Computed values

* monoclinic CuAu2TiSe4 (space group Pm): r2SCAN+rVV10 volume 21.7 Å³/atom
* NaAlH4 (space group P21/c): DFT (r2SCAN) volume 10.0 Å³/atom [expt.: NaAlH4 (I41/a): volume = 11.92 Å³/atom (diffraction)]
* tetragonal Pt3RhO5 (space group P4_2/m): DFT (r2SCAN) volume 12.5 Å³/atom
* hexagonal Mn3C6N8S3 (space group P-6): r2SCAN+rVV10 volume 14.5 Å³/atom
* rhombohedral Fe7IrO12 (space group R3): r2SCAN+U volume 10.3 Å³/atom
* trigonal TiMo3Mn6Ge2 (space group P3m1): DFT (r2SCAN) volume 13.6 Å³/atom
* monoclinic Li2MoTe3 (space group C2/m): DFT (r2SCAN) volume 23.2 Å³/atom
* monoclinic Ta2MoO7 (space group P2_1/c): r2SCAN+U+rVV10 volume 11.7 Å³/atom
* cubic MgTi3N (space group Pm-3m): DFT (r2SCAN) volume 14.6 Å³/atom
* triclinic Cu9Ge (space group P1): DFT (r2SCAN) volume 11.8 Å³/atom
* monoclinic Cu3Ti2Ta2O12 (space group C2/m): r2SCAN+U volume 10.9 Å³/atom
* monoclinic Sc5C2 (space group P2_1/m): DFT (r2SCAN) volume 18.7 Å³/atom